First-principles data

Se substituting for O (site 3 of 5) in CaGe2O5 [P-1] (10% Se) was studied in HSE06 hybrid DFT, where its unit-cell parameter a equals 5.503 Å, its b equals 5.772 Å, its c-axis length equals 7.002 Å, its mean distance between the dopant and its 2 nearest neighbours equals 2.381 Å and its change in cell volume per atom equals 8.672 %.

Within GGA-PBEsol, orthorhombic Y-Sc-Ir compound YScIr [Pnma, no. 62] is found to have a bulk modulus of 98 GPa.

Sn at the Cu position in rhombohedral β-CuCNS (site fraction 1/8) was studied in PBEsol0, where its calculated max. energy gap near EF equals 2.186 eV, its calculated electronic gap between occupied and empty levels equals 0.000 eV and its net magnetic moment of the simulation cell (spin only) equals 1 Bohr magnetons. When undoped CuCNS (beta, hexagonal (rhombohedral), R3m) is measured, the band gap is 3.6 eV (powder, UV-visible absorption).

cubic V-Mo-Fe compound V2MoFe [Fm-3m, no. 225] was studied in GGA-PBEsol, where its D(E) averaged from about 0.4 eV below to about 0.4 eV above EF equals 0.771 states/eV per atom.

trigonal sodium thorium fluoride Na2ThF6 [P321, no. 150] was studied in r²SCAN+D3(BJ)-ATM, where its calculated max. energy gap near EF equals 7.355 eV and its calculated electronic gap between occupied and empty levels equals 7.355 eV.

tetragonal strontium iridium gallium germanide SrIr4Ga2Ge4 [I-42m, no. 121] was studied in OFR2 (remark: doubtful: the gap is so narrow that the bands may be crossed or inverted), where its calculated energy gap equals 0.08 eV.

The (001) surface of Ti3Zn2O [P4132] (8.4 Å film) was studied in GGA-PBEsol, where its γ_surf equals 2.23 J/m2.

The (010) surface of Ba2GeO2Te2 [P21/m] (15.9 Å film) was studied in PET-OMAD-S (machine-learned potential), where its γ_surf equals 0.33 J/m2.

Within GGA-PBEsol, Sb at the Si position in andalusite (Al2SiO5) (site fraction 1/4) (remark: doubtful: differences from other cells or methods may come from unequal k-meshes, smearings or other settings) is found to have a largest atomic spin magnetic moment of 0.165 Bohr magnetons.

The neutral N vacancy (site 3 of 5) in monoclinic Hf3Nb4C2N5 [Cm, no. 8] (supercell of 42 atoms) was studied in r2SCAN meta-GGA, where its average nearest-neighbor outward relaxation at the defect site equals 0.017 Å and its maximum host-atom displacement equals 0.099 Å.

Within N12, the (11-20) rhombohedral tantalum vanadium molybdenum carbide TaVMoC2 surface [R3m, no. 160] (7.6-Å-thick slab) (remark: doubtful: it includes the strain energy of another functional's geometry) is found to have a γ_surf of 3.34 J/m2.

Neutral F at an interstitial site in monoclinic Zn8SeTe7 [Cm, no. 8] (32-atom supercell, referenced to the pure elements) was studied in SevenNet-0+D3(BJ) (machine-learned potential), where its defect formation enthalpy ΔHf equals -2.16 eV.

Within LAK, the (010) surface of Sc2BiSbO8 [Cmmm] (10.4 Å film) (remark: doubtful: it includes the strain energy of another functional's geometry) is found to have a γ_surf of 0.86 J/m2.

Within GGA-PBEsol, Fe at the Si position in quartz (silicon dioxide) [P3_221, no. 154] (site fraction 1/9) is found to have an energy of substitution of 6.48 eV.

Within r2SCAN meta-GGA, a two-dimensional (2D) nanosheet of Mg2Al2S2Se3 is found to have an IP of 5.06 eV.

Within GGA-PBEsol, Sn at the Ga position (12-fold site) in hexagonal Ir-Ga compound IrGa2 [P-62m, no. 189] (site fraction 1/18) is found to have an energy of substitution of 0.91 eV.

Within HSEsol, Sn substituting for Ga in Zr6CuGa2 [P31m] (1 in 12) (remark: doubtful: the cells may differ in a second way, such as a distortion that only some of them made, so their differences needn't come from the stated change) is found to have a D(E) averaged from about 0.4 eV below to about 0.4 eV above EF of 0.746 states/eV per atom.

Within GW (G0W0@r²SCAN), a neutral Mg antisite on the Cd site in orthorhombic magnesium cadmium tin oxide MgCd2SnO4 [Amm2, no. 38] (supercell of 32 atoms) (remark: doubtful: a label or description may not fit the structure that was computed) is found to have a calculated max. energy gap near EF of 1.533 eV.

Within GGA-PBEsol, W at the Ta position in tetragonal Ta-Nb-Mo compound TaNbMo2 [P4/mmm, no. 123] (site fraction 1/8) is found to have an energy of substitution of 0.21 eV.

U2PdS4 [Fdd2] was studied in BEEF-vdW, where its largest atomic spin magnetic moment equals 2.049 Bohr magnetons.

monoclinic Mg3Se2S [Cm, no. 8] was studied in GGA-PBEsol, where its G_Hill equals 15.99 GPa, its Young's modulus E in the Hill approximation equals 43.44 GPa, its Poisson's ratio (Voigt–Reuss–Hill average) equals 0.358, its longitudinal sound velocity vl (polycrystalline) equals 4.975 km s⁻¹, its polycrystalline shear wave velocity equals 2.339 km s⁻¹ and its Debye temperature ΘD from the average sound velocity equals 268.4 K.

Sc at the Ba position in tetragonal barium niobium oxide Ba2Nb5O9 [P4/mmm, no. 123] (site fraction 1/4) was studied in r2SCAN meta-GGA, where its unit-cell parameter a equals 4.183 Å, its c-axis length equals 12.19 Å, its mean distance between the dopant and its 12 nearest neighbours equals 2.765 Å and its change in cell volume per atom equals -0.311 %.

monoclinic Hf6Zr2C4N [C2/m, no. 12] was studied in HISS (remark: doubtful: the average over energy may be far from the value at the Fermi level itself, and can even change the other way), where its D(E) averaged from about 0.4 eV below to about 0.4 eV above EF equals 0.256 states/eV per atom.

The (100) surface of Cs2TeCl4Br2 [I4/mmm] (7.5 Å film) was studied in v2-sregTM, where its electron affinity (EA) equals 3.58 eV.

Within r2SCAN meta-GGA, neutral H at an interstitial site in orthorhombic Mn-Fe-Co-Ni compound MnFe5CoNi [Immm, no. 71] (supercell of 32 atoms) is found to have a maximum host-atom displacement of 0.233 Å.

Rh at the Al position in rhombohedral lanthanum aluminum oxide [R-3c, no. 167] (site fraction 1/8) was studied in DD-r²SCANH, where its calculated max. energy gap near EF equals 5.571 eV and its calculated electronic gap between occupied and empty levels equals 5.571 eV. Experiment gives undoped LaAlO3 (perovskite, R-3c) a band gap of 5.6 eV.

Within HSE06 hybrid DFT, a neutral B vacancy in PbB2ZrO6 [R-3] (30-atom cell) is found to have a calculated max. energy gap near EF of 3.216 eV, a calculated electronic gap between occupied and empty levels of 0.970 eV, a net magnetic moment of the simulation cell (spin only) of 1 Bohr magnetons and a largest atomic spin magnetic moment of 0.268 Bohr magnetons.

Within r²SCAN+D3(BJ)-ATM, monoclinic Mo-Ir compound MoIr5 [C2/m, no. 12] is found to have an E_form of -0.20 eV per atom.

Within HISS, MoCoP [Pnma] is found to have a D(E) averaged from about 0.4 eV below to about 0.4 eV above EF of 0.267 states/eV per atom.

Within r²SCAN+D3(BJ), a two-dimensional (2D) nanosheet of monoclinic nickel tantalum selenide NiTa2Se6 [C2/m, no. 12] (2-layer) is found to have a D(E) averaged from about 0.2 eV below to about 0.2 eV above EF of 0.167 states/eV per atom.

tetragonal W-Mo-Co compound WMo2Co2 [I4mm, no. 107] was studied in PET-OMat-S (machine-learned potential), where its lowest ω_opt(Γ) (< 0 if imaginary) equals 106.1 1/cm.

Zr3TiS4Se4 [Cm] was studied in r²SCAN+D3(BJ)-ATM, where its calculated energy gap equals 0.51 eV.